Crystal  Symmetry  Case  Theory  Remark  Result  observed
ordered GaP0.2As0.6Sb0.2  Imm2  -  r2SCAN+D3(BJ)  -  harmonic average of the effective mass of holes over crystal directions 0.122 m_0  -
NbNi2  P6_3/mmc  (10-10) face, d_slab = 12.3 Å  GGA-PBEsol  -  vacuum work function 4.37 eV  -
ordered Ge0.75Si0.25  Pmm2  (010) face, film thickness: 19.5 Å, termination: H  r2SCAN+D3(BJ)  -  ionization potential 4.27 eV  -
ordered Cd0.5Hg0.5S0.5Se0.5  P3m1  I_S (next to 4 Cd), on 1 of 9 sublattice sites  HSE06 hybrid DFT  doubtful: it includes the strain energy of another functional's geometry  energy of substitution 1.00 eV  -
Ca2Cu3ZnGa4  P-4m2  Sn substituting for Ga (site 3 of 3), 1 in 16  GGA-PBEsol  doubtful  energy of substitution -0.10 eV  -
Cr2Co  I4/mmm  Mn substituting for Co, 1 in 9  GGA-PBEsol  -  density of electronic states g(E) within roughly 0.4 eV on either side of the Fermi level 0.986 states/eV per atom; spin polarization P close to the Fermi level -3.64 %; maximum local spin moment 0.803 μB  -
SrAu2Sn2  P4/nmm  (100) face, d_slab = 7.0 Å  GGA-PBEsol  doubtful  density of electronic states g(E) within roughly 0.2 eV on either side of the Fermi level 0.516 states/eV per atom  -
Pt4CuSe8  R-3m  P_Se (3-fold site), on 1 of 16 sublattice sites  SevenNet-l3i5 (machine-learned potential)  -  energy of substitution -0.08 eV  -
CsCdInP2  C2/m  (100) surface, 13.7 Å film  HSE06 hybrid DFT  -  surface formation energy 0.23 J m⁻²  -
RhTeCl  C2/m  two-dimensional crystal, 1 ML  HSE06+D3(BJ)  -  calculated bandgap energy 2.29 eV  bulk RhTeCl (C2/m): band gap = 0.7 eV (295 K, transmission EELS excitation onset)
Pb2Sn4Zn2SeS7  P1  -  HSE06 hybrid DFT  -  calculated bandgap energy 1.20 eV  -
Hf5NbFe4  P4/mmm  (110) face, d_slab = 8.8 Å  r2SCAN meta-GGA  -  mean nearest-neighbour (NN) spacing 2.627 angstrom; slab thickness between the outermost nuclei 6.736 angstrom; shortest interatomic distance 2.524 angstrom  -
GaAl2As3  Pm  -  PET-MAD-S 1.6 (machine-learned potential)  -  formation enthalpy -0.56 eV atom⁻¹  -
CsSnSb  P63mc  (11-20) surface, 4.5 Å film  HSE06 hybrid DFT  -  surface formation energy 0.23 J m⁻²  -
Ni4GeSi  P4mm  neutral Ni vacancy (5-fold site), 24-atom cell, from the pure elements  r2SCAN meta-GGA  -  ΔEf 0.91 eV  -
ordered Sc0.3In0.1Ga0.2Al0.4N  C2  -  r2SCAN meta-GGA  -  formation enthalpy -1.31 eV atom⁻¹  -